Calculated properties

When ordered Y3Sc0.5Al0.5N4 (C2/m) ((001) biaxial strain, ε = -0.5%) is calculated with PBEsol, the unit-cell parameter a is 21.73 Å, the unit cell dimension b is 3.323 Å, the lattice constant c is 5.833 Å, the density is 5.683 g cm⁻³, the average distance from each atom to its closest neighbor is 2.328 Å and the minimum first-shell distance around N is 2.215 Å.

We ran PBE on AlGaInN3 (P3m1) ((11-20) biaxial strain, ε = +0.75%) and found that its unit-cell parameter a is 3.091 Å, its lattice constant c is 7.665 Å, its density is 6.678 g cm⁻³, its average distance from each atom to its closest neighbor is 2.146 Å, its minimum first-shell distance around In is 2.303 Å and its longest In bond length in the first coordination shell is 2.314 Å.

When ordered Sn0.2Si0.8C (Cm) (under uniaxial strain of -1% in the [010] direction) is calculated with PBEsol, the unit-cell parameter a is 10.53 Å, the unit cell dimension b is 3.135 Å, the lattice constant c is 7.790 Å, the density is 4.311 g cm⁻³, the average distance from each atom to its closest neighbor is 1.902 Å and the minimum first-shell distance around C is 1.854 Å.

When PtSb (P63/mmc) (at 7.5 GPa) is calculated with LDA, the unit-cell parameter a is 4.071 Å, the density is 13.64 g cm⁻³, the average distance from each atom to its closest neighbor is 2.697 Å and the average of the 8 shortest interatomic distances from the Pt site is 2.702 Å. As measured, PtSb (NiAs type, P63/mmc) at ambient pressure has a = 4.13, c = 5.47 Å (composition may deviate from nominal).

When ordered W0.25Mo0.75S2 (Imm2) ((010) biaxial strain, ε = -0.5%) is calculated with PBE+D3(BJ), the unit-cell parameter a is 3.134 Å, the unit cell dimension b is 24.20 Å, the lattice constant c is 5.429 Å, the density is 5.875 g cm⁻³, the average distance from each atom to its closest neighbor is 2.397 Å and the minimum first-shell distance around Mo is 2.396 Å.

When calcite-type AlBO3 is calculated with PBE, the unit-cell parameter a is 4.505 Å, the lattice constant c is 13.92 Å, the density is 3.493 g cm⁻³ and the average distance from each atom to its closest neighbor is 1.498 Å. When it is measured, a = 4.464, c = 13.745 Å (diffraction).

When Zr4VC5 (R-3m) is calculated with PBEsol, the unit-cell parameter a is 3.237 Å, the lattice constant c is 39.38 Å, the density is 6.634 g cm⁻³, the average distance from each atom to its closest neighbor is 2.271 Å, the minimum first-shell distance around V is 2.176 Å and the longest V bond length in the first coordination shell is 2.176 Å.

We ran r2SCAN on CaF2 (Fm-3m) and found that its unit-cell parameter a is 5.439 Å, its density is 3.223 g cm⁻³ and its average distance from each atom to its closest neighbor is 2.355 Å. Experimentally, CaF2 (Fm-3m) has a = 5.46 Å (cubic) and a density of 3.18 g/cm³ (natural).

When AlBe (P-6m2) (6 GPa) is calculated with LDA, the unit-cell parameter a is 2.638 Å, the lattice constant c is 3.885 Å, the density is 2.553 g cm⁻³, the average distance from each atom to its closest neighbor is 2.469 Å, the minimum first-shell distance around Be is 2.469 Å and the longest Be bond length in the first coordination shell is 2.638 Å.

We ran PBE on ordered ZnS0.5Se0.5 (P6_3mc) ((0001) biaxial strain, ε = +2%) and found that its unit-cell parameter a is 4.029 Å, its lattice constant c is 12.80 Å, its density is 4.463 g cm⁻³, its average distance from each atom to its closest neighbor is 2.406 Å, its minimum first-shell distance around S is 2.358 Å and its longest S bond length in the first coordination shell is 2.429 Å.

When V2ScYSi4S4 (I4mm) ((001) biaxial strain, ε = +1.6%) is calculated with r2SCAN, the unit-cell parameter a is 5.007 Å, the lattice constant c is 15.73 Å, the density is 4.011 g cm⁻³, the average distance from each atom to its closest neighbor is 2.576 Å, the minimum first-shell distance around Si is 2.489 Å and the longest Si bond length in the first coordination shell is 2.631 Å.

When ordered Zr0.25Ti0.75O2 (Cm) ((100) biaxial strain, ε = +0.8%) is calculated with PBE, the unit-cell parameter a is 12.47 Å, the unit cell dimension b is 3.853 Å, the lattice constant c is 6.797 Å, the density is 3.861 g cm⁻³, the average distance from each atom to its closest neighbor is 1.888 Å and the minimum first-shell distance around O is 1.775 Å.

We ran PBEsol on ordered W0.8Mo0.2N (P-6m2) ((0001) biaxial strain, ε = -1%) and found that its unit-cell parameter a is 2.817 Å, its lattice constant c is 14.46 Å, its density is 15.06 g cm⁻³, its average distance from each atom to its closest neighbor is 2.165 Å, its minimum first-shell distance around N is 2.142 Å and its longest N bond length in the first coordination shell is 2.203 Å.

We ran PBE on LiScCoH5 (P4/nmm) (-1.5% biaxial strain in the (001) plane) and found that its unit-cell parameter a is 4.444 Å, its lattice constant c is 6.623 Å, its density is 2.942 g cm⁻³, its average distance from each atom to its closest neighbor is 1.717 Å, its minimum first-shell distance around Co is 1.549 Å and its longest Co bond length in the first coordination shell is 1.580 Å.

We ran LDA on cubic AlLaO3 (Pm-3m) and found that its unit-cell parameter a is 3.744 Å, its density is 6.765 g cm⁻³, its average distance from each atom to its closest neighbor is 2.027 Å, its minimum first-shell distance around La is 2.648 Å and its longest La bond length in the first coordination shell is 2.648 Å. In the lab, AlLaO3 (Pm-3m) shows a = 3.79 Å (E2_1 (perovskite type), listed as cubic, diffraction). In the lab, AlLaO3 (pseudocubic perovskite, R-3c) shows a density of 6.51 g/cm³ (single crystal, 298 K).

We ran PBEsol on Hg2Cd4SeTe5 (P3m1) ((0001) biaxial strain, ε = -1.2%) and found that its unit-cell parameter a is 4.499 Å, its lattice constant c is 22.51 Å, its density is 6.598 g cm⁻³, its average distance from each atom to its closest neighbor is 2.760 Å, its minimum first-shell distance around Se is 2.662 Å and its longest Se bond length in the first coordination shell is 2.698 Å.

We ran PBEsol on TiNiSi4 (P2/c) and found that its unit-cell parameter a is 5.733 Å, its unit cell dimension b is 4.550 Å, its lattice constant c is 6.023 Å, its density is 4.628 g cm⁻³, its average distance from each atom to its closest neighbor is 2.413 Å and its conventional unit cell angle β is 91.06 degrees.

When NiRbCl3 (P6_3/mmc) ((0001) biaxial strain, ε = -1.5%) is calculated with PBE, the unit-cell parameter a is 7.005 Å, the lattice constant c is 6.002 Å, the density is 3.262 g cm⁻³, the average distance from each atom to its closest neighbor is 2.630 Å, the minimum first-shell distance around Ni is 2.411 Å and the longest Ni bond length in the first coordination shell is 2.411 Å. As measured, unstrained NiRbCl3 (P63/mmc) has a = 6.955, c = 5.906 Å (diffraction).

When ordered NbWSe3.5Te0.5 (Cm) ((100) biaxial strain, ε = +1.5%) is calculated with PBE+D3(BJ), the unit-cell parameter a is 26.00 Å, the unit cell dimension b is 3.433 Å, the lattice constant c is 5.941 Å, the density is 7.937 g cm⁻³, the average distance from each atom to its closest neighbor is 2.571 Å and the minimum first-shell distance around Te is 2.735 Å.

When AlGaB3N5 (R3m) is calculated with PBEsol, the unit-cell parameter a is 2.800 Å, the lattice constant c is 34.57 Å, the density is 4.225 g cm⁻³, the average distance from each atom to its closest neighbor is 1.624 Å, the minimum first-shell distance around Ga is 1.829 Å and the longest Ga bond length in the first coordination shell is 1.892 Å.

We ran r2SCAN on rock salt SrSe and found that its unit-cell parameter a is 6.277 Å, its density is 4.473 g cm⁻³, its average distance from each atom to its closest neighbor is 3.139 Å, its minimum first-shell distance around Sr is 3.139 Å and its longest Sr bond length in the first coordination shell is 3.139 Å. In experiments on it, a = 6.23 Å (cF8) and the density is 4.54 g/cm³.

We ran PBEsol on Sc2GaAl2N5 (Imm2) and found that its unit-cell parameter a is 3.238 Å, its unit cell dimension b is 16.55 Å, its lattice constant c is 4.506 Å, its density is 3.903 g cm⁻³ and its average distance from each atom to its closest neighbor is 1.945 Å.

When beta-Pt2Si ((0001) biaxial strain, ε = -2.4%) is calculated with PBEsol, the unit-cell parameter a is 6.335 Å, the lattice constant c is 3.681 Å, the density is 16.29 g cm⁻³, the average distance from each atom to its closest neighbor is 2.390 Å, the minimum first-shell distance around Pt is 2.338 Å and the longest Pt bond length in the first coordination shell is 2.853 Å. Experimentally, unstrained Pt2Si (C22, P-62m) has a = 6.525, c = 3.603 Å. Experimentally, unstrained Pt2Si (β, Fe2P type, P-62m) has a density of 16.271 g/cm³ (X-ray density).

We ran PBEsol on a sheet of PdNb2S6 and found that its unit-cell parameter a is 3.230 Å, its unit cell dimension b is 17.95 Å, its average distance from each atom to its closest neighbor is 2.389 Å, its geometric thickness (center to center of the outermost atoms) is 3.650 Å, its minimum first-shell distance around S is 2.323 Å and its longest S bond length in the first coordination shell is 2.585 Å.

We ran PBE on ordered Ge0.5Si0.5O2 (P2_1) (under uniaxial strain of +2% in the [100] direction) and found that its unit-cell parameter a is 5.181 Å, its unit cell dimension b is 5.115 Å, its lattice constant c is 7.133 Å, its density is 2.894 g cm⁻³, its average distance from each atom to its closest neighbor is 1.673 Å and its minimum first-shell distance around O is 1.624 Å.

We ran PBEsol on AlCd2Ca2As (P-6) ((0001) biaxial strain, ε = +0.5%) and found that its unit-cell parameter a is 7.473 Å, its lattice constant c is 8.633 Å, its density is 4.855 g cm⁻³, its average distance from each atom to its closest neighbor is 2.880 Å, its minimum first-shell distance around Al is 2.740 Å and its longest Al bond length in the first coordination shell is 3.153 Å.

We ran PBEsol on GaZn3Ni3Sb (Amm2) (4 GPa) and found that its unit-cell parameter a is 4.211 Å, its unit cell dimension b is 5.347 Å, its lattice constant c is 9.273 Å, its density is 8.966 g cm⁻³, its average distance from each atom to its closest neighbor is 2.495 Å and its minimum first-shell distance around Ga is 2.473 Å.

We ran PBEsol on In6Se7 (P2_1/m) (3 GPa) and found that its unit-cell parameter a is 9.219 Å, its unit cell dimension b is 3.993 Å, its lattice constant c is 17.01 Å, its density is 6.705 g cm⁻³, its average distance from each atom to its closest neighbor is 2.694 Å and its minimum first-shell distance around Se is 2.636 Å. Experimentally, In6Se7 (P21/m) has a = 9.433, b = 4.068 Å (300 K, powder X-ray diffraction, on the paper's own axes).

We ran LDA on AgNaSe (P4/nmm) ((001) biaxial strain, ε = -0.75%) and found that its unit-cell parameter a is 4.100 Å, its lattice constant c is 7.143 Å, its density is 5.804 g cm⁻³, its average distance from each atom to its closest neighbor is 2.788 Å, its minimum first-shell distance around Ag is 2.727 Å and its longest Ag bond length in the first coordination shell is 3.183 Å.

We ran PBEsol on Sc3Ga2N5 (C2/m) (-1.5% biaxial strain in the (001) plane) and found that its unit-cell parameter a is 9.545 Å, its unit cell dimension b is 4.371 Å, its lattice constant c is 6.770 Å, its density is 5.504 g cm⁻³, its average distance from each atom to its closest neighbor is 2.088 Å and its minimum first-shell distance around Ga is 2.038 Å.

We ran PBEsol on Al3CuAg (P2/m) (under uniaxial strain of -0.5% in the [100] direction) and found that its unit-cell parameter a is 5.266 Å, its unit cell dimension b is 4.147 Å, its lattice constant c is 7.420 Å, its density is 5.183 g cm⁻³, its average distance from each atom to its closest neighbor is 2.548 Å and its minimum first-shell distance around Al is 2.534 Å.

When α-MoSi2 ((110) biaxial strain, ε = +1.5%) is calculated with PBE, the unit-cell parameter a is 3.232 Å, the lattice constant c is 7.987 Å, the density is 6.057 g cm⁻³, the average distance from each atom to its closest neighbor is 2.616 Å, the minimum first-shell distance around Mo is 2.616 Å and the longest Mo bond length in the first coordination shell is 2.681 Å. In experiments on unstrained MoSi2 (I4/mmm), the density is 6.2 g/cm³ (pore-free). In experiments on unstrained MoSi2 (tetragonal, I4/mmm), a = 3.206, c = 7.848 Å.